Co7Ni5 (Pmm2), +2% uniaxial strain along [001] by MACE-MPA-0 (machine-learned potential) -> mean atomic volume 11.0 Å^3/atom
MoP2 (C2/m), +1.2% uniaxial strain along [001] by r2SCAN meta-GGA -> mean atomic volume 14.7 Å^3/atom
ZnMg5Se4Te2 (P3m1) by PET-OMat-S (machine-learned potential) -> mean atomic volume 28.7 Å^3/atom
Ba2MnP2O8 (C2/m), +0.8% biaxial strain in the (001) plane by CHGNet 0.3.0 (machine-learned potential) -> mean atomic volume 17.3 Å^3/atom [measured: unstrained Ba2MnP2O8 (P21/c): volume = 14.89 Å³/atom (diffraction)]
Sc8SnP6 (R-3), at 1.5 GPa by DFT (PBEsol) -> mean atomic volume 20.3 Å^3/atom
rocksalt mercuric sulfide (Fm-3m) by r2SCAN meta-GGA -> mean atomic volume 21.1 Å^3/atom [measured: HgS (F-43m): volume = 25.05 Å³/atom (diffraction)]
Mg4Zn3O7 (R-3m), at 8 GPa by DFT (PBEsol) -> mean atomic volume 9.1 Å^3/atom
LaPtAsO (P4/nmm) by r2SCAN meta-GGA -> mean atomic volume 18.8 Å^3/atom
C12Cl8N4O2 (C2/m) by r2SCAN+D3(BJ) -> mean atomic volume 15.8 Å^3/atom
TaRu8 (I4/mmm), +0.5% uniaxial strain along [001] by DFT (PBEsol) -> mean atomic volume 13.9 Å^3/atom
C6H6Se4 (P21), at 1.5 GPa by r2SCAN+D3(BJ) -> mean atomic volume 12.6 Å^3/atom
ordered Mg0.4Cd0.6Se (I-4m2) by r2SCAN+D4 -> mean atomic volume 27.5 Å^3/atom
arsenic(III) selenide (C2/m), at 4.5 GPa by r2SCAN+D3(BJ) -> mean atomic volume 21.4 Å^3/atom [measured: As2Se3 (C2/m) at ambient pressure: volume = 23.13 Å³/atom (diffraction)]
GdSiO (R-3m) by DFT (PBEsol) -> mean atomic volume 17.4 Å^3/atom
C14H4Br6N4 (P-1) by PBEsol+D3 -> mean atomic volume 14.4 Å^3/atom
CaZnPH (P63mc) by DFT (PBEsol) -> mean atomic volume 16.2 Å^3/atom
Rb2Cd2AsBi (P4mm) by TPSSh -> mean atomic volume 33.2 Å^3/atom
Mg2Mn2S3Se (R3m) by r2SCAN meta-GGA (remark: not the ground state) -> mean atomic volume 23.2 Å^3/atom
Hg2CuTi-type Ti2FeGa, +2.4% uniaxial strain along [111] by DFT (PBEsol) -> mean atomic volume 13.6 Å^3/atom
TaW3Se5Te3 (P3m1) by DFT-LDA -> mean atomic volume 21.6 Å^3/atom
GaBiS2 (C2/c) by MACE-MPA-0 (machine-learned potential) -> mean atomic volume 23.3 Å^3/atom
Ni7Pd2 (P-31m) by EAM (force field) -> mean atomic volume 11.9 Å^3/atom
Ir5Ni (P4/mmm) by DFT (PBEsol) -> mean atomic volume 13.5 Å^3/atom
Au3NbSeTe3 (R3m) by MACE-MPA-0+D3(BJ) (machine-learned potential) -> mean atomic volume 27.4 Å^3/atom
Pb2CuWO6 (Fm-3m) by CHGNet 0.3.0 (machine-learned potential) -> mean atomic volume 13.2 Å^3/atom
Bi2SiN2O2 (P-3m1) by vdW-DF-C09 -> mean atomic volume 17.2 Å^3/atom
Au9In4 (P-43m), -1.5% biaxial strain in the (001) plane by DFT (PBEsol) -> mean atomic volume 18.2 Å^3/atom [measured: unstrained Au9In4 (P-43m): volume = 18.34 Å³/atom (diffraction)]
ditantalum boride (I4/mcm), +4.5% biaxial strain in the (001) plane by r2SCAN-L -> mean atomic volume 14.5 Å^3/atom [measured: unstrained Ta2B (I4/mcm): volume = 13.56 Å³/atom (diffraction)]
Ta2Ni3PdAu2 (Ibam), Ibam order with 25% unlike pairs by EAM (force field) (remark: doubtful: it relaxed to a cell whose proportions differ from the given one's by over 8%) -> mean atomic volume 14.7 Å^3/atom
PbHg4Se5 (I-4m2) by AM05 -> mean atomic volume 30.7 Å^3/atom
C2H4N2S2 (P21/c), at 4 GPa by r2SCAN+D4 -> mean atomic volume 10.2 Å^3/atom
WAlS4 (Cmmm) by PET-MAD-S 1.6 (machine-learned potential) -> mean atomic volume 18.8 Å^3/atom